Calculated properties

According to LDA, AlB2-type TiB2 [P6/mmm] has a density of states within about 0.2 eV of the Fermi energy of 0.127 states/eV per atom. In experiments on TaC (Fm-3m), the formation enthalpy is -35 kcal/mol (298 K). At the MACE-MPA-0 (machine-learned potential) level, rock-salt TaC [Fm-3m, no. 225] shows a formation enthalpy of -0.64 eV atom⁻¹. At the PBEsol level, ordered CdSe0.5S0.5 [P-4m2, no. 115] shows a polycrystalline transverse sound velocity of 1.761 km/s and a θ_D from the mean sound velocity of 198.3 K. At the revPBE level, beta1-Ni3Si (remark: doubtful) shows a density of states within about 0.2 eV of the Fermi energy of 0.464 states/eV per atom. As measured, K (Im-3m) has a = 5.225 Å (bcc, low temperature, samples possibly strained). According to PBEsol, bcc K (remark: doubtful) has a lattice parameter a of 5.211 Å, a mean NN distance of 4.512 Å and an average distance between K and its 8 nearest neighbours of 4.512 Å. In experiments on Al (Fm-3m), the Debye temperature is 394 K (fcc). According to PBEsol, Al [Fm-3m] has a θ_D from the mean sound velocity of 469.8 K. Experimentally, unstrained SnS2 (berndtite, P-3m1) has a band gap of 2.1 eV. At the PBE+D3(BJ) level, berndtite (SnS2) [P-3m1, no. 164] (-0.5% biaxial strain in the (0001) plane) shows a computed E_g of 1.23 eV. According to PBEsol, AlGa2PSb2 [I-4m2, no. 119] has a formation enthalpy of -0.15 eV atom⁻¹. In the lab, LaS (Fm-3m) shows a band gap of 0 eV (a metal, no gap). According to r2SCAN, rock-salt LaS [Fm-3m] has a computed E_g of 0.00 eV. As measured, Mg3Sb2 (P-3m1) has a volume of 26.18 Å³/atom (diffraction). At the PBEsol level, Mg3Sb2 [P-3m1] shows an atomic volume of 25.8 Å^3/atom. At the GFN1-xTB (tight binding) level, B3 BeSe (at 8 GPa) shows an atomic volume of 15.8 Å^3/atom. According to r2SCAN, ordered Ta0.5Nb0.5N [P-3m1, no. 164] has a formation enthalpy of -1.28 eV atom⁻¹. According to r2SCAN, Nb2TaCN2 [P-6m2, no. 187] has a C33 of 813.1 GPa, a C44 of 169.1 GPa, an intraband plasma frequency ω_p (isotropic average) of 3.968 eV, an in-plane Drude plasma frequency of 4.730 eV, an orientation-averaged ρλ product of 14.41 10⁻¹⁶ Ω m² and an ab-plane ρ × λ of 10.27 10⁻¹⁶ Ω m². According to r2SCAN, ZrHf2B6 [R-3m, no. 166] has a computed E_g of 0.00 eV. According to PBE+D3(BJ), Be [P63/mmc] (+2.4% uniaxial strain along [0001]) has a density of states within about 0.2 eV of the Fermi energy of 0.051 states/eV per atom. According to PBEsol, Al3TiCo [P3m1, no. 156] has a mass per unit volume of 4.033 g cm⁻³, a mean NN distance of 2.512 Å, a lattice parameter a of 4.114 Å, a c lattice constant of 5.273 Å and a mean bond length between the Ti site and its 11 nearest neighbours of 2.695 Å. At the PBEsol level, Ti3CdN [Pm-3m] shows an atomic volume of 14.1 Å^3/atom. At the r2SCAN level, TaHfC2 [P4/mmm, no. 123] (1 + 1 superlattice) shows an orientation-averaged ρλ product of 9.803 10⁻¹⁶ Ω m², an ab-plane ρ × λ of 10.22 10⁻¹⁶ Ω m², a ρ_0 × λ (∥ c) of 9.058 10⁻¹⁶ Ω m², a VRH Poisson's ratio of 0.196, a v_L (polycrystal) of 6.588 km/s and a polycrystalline transverse sound velocity of 4.053 km/s. According to HSE06@PBE, AuCs [Pm-3m, no. 221] (-3.6% uniaxial strain along [001]) has a computed direct band gap of 1.447 eV. Experimentally, unstrained Pt3Sc (Pm-3m) has a volume of 15.50 Å³/atom (diffraction). At the PET-MAD-S 1.6 (machine-learned potential) level, L12 Pt3Sc [Pm-3m, no. 221] (+1.5% uniaxial strain along [001]) shows an atomic volume of 15.9 Å^3/atom. In experiments on InCuO2 (R-3m) at ambient pressure, the volume is 13.60 Å³/atom (diffraction). According to LDA, 3R-InCuO2 (at 1.5 GPa) has an atomic volume of 13.1 Å^3/atom. Experimentally, unstrained GaSb (zincblende, F-43m) has a band gap of 0.81 eV (4 K). According to r2SCAN, zinc-blende GaSb [F-43m, no. 216] (+1.5% uniaxial strain along [111]) has a computed direct band gap of 0.269 eV. In the lab, YVO4 (I41/amd) shows a Young's modulus of 133 GPa, a C11 of 244.5 GPa (zircon, 300 K, ultrasonic), a C12 of 48.9 GPa, a C13 of 81.2 GPa and a C33 of 313.7 GPa (zircon, 300 K, ultrasonic). According to PET-OMAD-S (machine-learned potential), YVO4 [I41/amd] has a Hill-averaged shear modulus G_H of 49.56 GPa, an E_VRH of 132.3 GPa, a C11 of 238.7 GPa, a C12 of 49.77 GPa, a C13 of 83.84 GPa and a C33 of 306.4 GPa. According to r2SCAN, Si2N [P4_2/mnm, no. 136] has a mass per unit volume of 1.749 g cm⁻³, a mean NN distance of 1.620 Å, a lattice parameter a of 6.784 Å, a c lattice constant of 2.895 Å and a mean bond length between the Si site and its 3 nearest neighbours of 2.470 Å.